Computed values

simple cubic Bi was studied in AM05, where its bulk modulus equals 51 GPa. In the lab, Bi (R-3m) shows a bulk modulus of 30.8 GPa (295 K, measured on polycrystal). LaTaO4 in Cmc21 (-1.5% biaxial strain in the (001) plane) was studied in DFT-PBE, where its energy relative to the unstrained cell equals 4.509 meV/atom and its mean in-plane stress, positive in tension equals -3.191 GPa. Within DFT-r2SCAN, fluorite-type PtAl$_2$ in Fm-3m (remark: without LO-TO splitting) is found to have a highest zone-center phonon of 302 cm-1. Within DFT-PBE, Mn$_6$AuGaC$_2$ in P4/mmm is found to have a volume of 11.9 Å³/atom.